Crystal, Space group, System, Theory, Remark, Result, experiment
HfO2 (polar orthorhombic Pca2₁) doped with Bi on 12.5% of the cation sublattice and charge-balanced by vacancies on 3.12% of O sites, -, "fully relaxed Hf28Bi4O62 supercell, one special quasi-random structure", r²SCAN+rVV10, not checked against measurements, a 5.315 Å; b 5.073 Å; c-axis lattice parameter 5.101 Å, -
"Pca2_1 ZrO2:(Ga,Sc) with 3.12% Ga and 3.12% Sc on the cation sublattice and 1.56% charge-compensating V_O on the O sublattice", -, "fully relaxed Zr30GaScO63 supercell, one special quasi-random structure", GGA-PBEsol, not checked against measurements, a 5.243 Å; b 5.045 Å; c-axis lattice parameter 5.072 Å, -
the 180° domain wall on (21-30) in wurtzite Ga0.685Sc0.315N, -, "an IDB* with a kink every 2½ cells, whose step moves those kinks, one random arrangement of 216 sites", r²SCAN+rVV10, -, single-domain lattice constant a 3.287 Å; monodomain lattice parameter c 5.211 Å, -
KNb4O6, P4/mmm, -, r²SCAN, -, lattice constant a 4.149 Å; c-axis lattice parameter 8.244 Å, "a = 4.14, c = 8.256 Å (diffraction)"
D0a MoNi3, -, with b the longer of the a and b axes, RPBE, -, lattice constant a 4.2665 Å; lattice constant b 5.0722 Å; c-axis lattice parameter 4.4976 Å, "a = 4.228, b = 5.064, c = 4.448 Å (diffraction, on the paper's own axes)"
Ruddlesden-Popper phase Sr3Ti2O7 with 1 Ca substituted for Sr in a cell of 2 formula units, -, "stress-free, space group P1, the ideal Ruddlesden-Popper cell's axes a ≤ b", GGA-PBEsol, not checked against measurements, lattice constant a 3.882 Å; lattice constant b 3.884 Å; c-axis lattice constant 20.025 Å; V per formula unit 150.98 Å^3; average inter-octahedral bond angle at the shared anions 172.7 °; maximum lattice angle deviation from 90° 0.2 °, -
HfO2 (polar orthorhombic Pca2₁) doped with Ba on 3.12% of the cation sublattice and charge-balanced by vacancies on 1.56% of O sites, -, "(001) film, +2% biaxial strain, one Hf31BaO63 SQS", r²SCAN, not checked against measurements, a 5.375 Å; b 5.134 Å; c-axis lattice parameter 5.036 Å, -
ZB AlN containing 16.7% lanthanum (cation basis), -, "fully relaxed Al40La8N48 supercell, one special quasi-random structure", GGA-PBEsol, not checked against measurements, a 4.560 Å, -
wurtzite GaN with Li on 8.33% of the cation sites and Hf on 16.7% of the cation sites, -, "stress-free, one quasi-random Ga36Hf8Li4N48 cell", r²SCAN+rVV10, not checked against measurements, a 3.257 Å; c-axis lattice parameter 5.179 Å, -
"nonpolar layered hexagonal Al0.67Sc0.33N in which the layers are held flat, zinc substitutes for 6.25% of the cations and 2.08% of the nitrogen sites are left empty to compensate", -, "fully relaxed Al29Sc16Zn3N47 supercell, one special quasi-random structure", r²SCAN+rVV10, not checked against measurements, a 3.446 Å; c-axis lattice parameter 4.285 Å, -
"Pca2_1 HfO2:(Y,Ti) with 6.25% Y and 3.12% Ti on the cation sublattice and 1.56% charge-compensating V_O on the O sublattice", -, "fully relaxed Hf29Y2TiO63 supercell, one special quasi-random structure", GGA-PBEsol, not checked against measurements, a 5.227 Å; b 5.038 Å; c-axis lattice parameter 5.067 Å, -
wurtzite GaN alloyed with In at 33.3% of the cation sites, -, "(0001) film, +3% biaxial strain, one Ga32In16N48 SQS", GGA-PBEsol, not checked against measurements, a 3.398 Å; c-axis lattice parameter 5.262 Å, -
B2 TiRh, Pm-3m, -, r²SCAN, the lattice has imaginary phonons at 295 K in one or more functionals, lattice constant a 3.0909 Å, "a = 3.126 Å (CsCl type, 1273 K, X-ray diffraction)"
polar orthorhombic (Pca21) Hf0.5Zr0.5O2 with Al on 6.25% of the cation sites and compensating vacancies on 1.56% of the O sites, -, "(111) film at -1% biaxial strain, one quasi-random Hf15Zr15Al2O63 cell", r²SCAN+rVV10, not checked against measurements, a 5.221 Å; b 5.012 Å; c-axis lattice parameter 5.029 Å, -
RP-structured Ca3Ti2O7, -, "(001) film at +2% biaxial strain, space group Cmc21, the ideal Ruddlesden-Popper cell's axes a ≤ b", r²SCAN+rVV10, not checked against measurements, lattice constant a 3.900 Å; lattice constant b 3.900 Å; c-axis lattice constant 19.004 Å; V per formula unit 144.54 Å^3; average inter-octahedral bond angle at the shared anions 156.6 °, -
polar orthorhombic (Pca21) HfO2 with Si on 3.12% of the cation sites and Ti on 3.12% of the cation sites, -, "stress-free, one quasi-random Hf30SiTiO64 cell", r²SCAN+rVV10, not checked against measurements, a 5.248 Å; b 4.996 Å; c-axis lattice parameter 5.024 Å, -